Simulation summary

Formula  Symmetry  System  Functional  Cell volume per atom [A^3/atom]  experiment
orthorhombic ordered W0.25Mo0.75S2  Pmm2  ε_biax = +1% in the (010) plane  PBE+D3(BJ)  17.6  -
Mg4Se3S  Pm-3m  -  DFT-PBE  20.1  -
spinel magnesium gallate  -  at 3 GPa  GFN1-xTB (tight binding)  10.7  -
delta-niobium mononitride  -  -  DFT-PBEsol  10.7  volume 10.47 Å³/atom (diffraction)
monoclinic AlBNSb  Cm  -  r2SCAN+rVV10  15.7  -
rhombohedral calcium zinc iron oxide (CaZnFe4O8)  R3m  -  SevenNet-0 (machine-learned potential)  11.8  -
2H-WSSe  P63mc  ε_biax = -1% in the (0001) plane  PET-OMat-S+D3(BJ) (machine-learned potential)  18.4  -
hexagonal ordered InGa0.5Al0.5S3  P-6m2  at 2 GPa  MACE-MPA-0 (machine-learned potential)  20.7  -
orthorhombic ordered W0.5Mo0.5Se2  Pmma  ε_biax = +1% in the (100) plane  GFN1-xTB (tight binding)  19.7  -
hexagonal ordered BaCuP0.5Sb0.5  P-6m2  ε_biax = +2% in the (0001) plane  PET-OMAD-S (machine-learned potential)  26.0  -
trigonal ordered Sn0.125Si0.875C  P3m1  ε_biax = +1.6% in the (0001) plane  PET-OMAD-S (machine-learned potential)  11.3  -
trigonal selenium  -  ε_biax = -0.8% in the (10-10) plane  PET-OMat-S+D3(BJ) (machine-learned potential)  25.2  unstrained Se (P3121): volume 27.26 Å³/atom (diffraction)
monoclinic Co-Ni-Cu-Sn compound CoNiCuSn  P21/m  -0.75% [001] uniaxial strain  DFT-PBE  13.4  -
orthorhombic Ge2Si  Imm2  at 2 GPa  GFN1-xTB (tight binding)  22.9  -
LaLuY2O6  Pm  -  DFT-r2SCAN  14.1  -
cubic cobalt monogermanide  F-43m  -  DFT (LDA)  17.0  -
monoclinic ordered Ge0.125Si0.875  C2/m  ε_biax = +0.75% in the (010) plane  DFT-PBEsol  20.7  -
hexagonal Ca2SbH  P-6m2  at 6 GPa  SCAN  29.0  -
WZ gallium(III) arsenide  -  ε_biax = -2% in the (10-10) plane  PBEsol+D3  22.2  unstrained GaAs (F-43m): volume 22.59 Å³/atom (diffraction)
K2HgF4  I4/mmm  -  DFT (LDA)  18.2  -
NaBiS2  P4/mmm  -  DFT-PBE  23.3  -
tetragonal lanthanum manganese aluminum oxide (La2MnAlO6)  P4/mmm  -  DFT-PBEsol  11.0  -
KF  Fm-3m  +2.4% biaxial strain in the (111) plane  DFT-PBE  20.4  unstrained KF (Fm-3m): volume 19.11 Å³/atom (diffraction)
orthorhombic ordered AuGa0.5Al1.5  Pmmm  -  PET-OMAD-S (machine-learned potential)  18.7  -